Computed values

WS2 in P63/mmc, #194, isolated sheet, 3 ML by PBE+D3(BJ) -> VBM depth below vacuum 5.1 eV [observed: WS2 (R3m): ionisation energy = 5.74 eV (film, 1 layer)]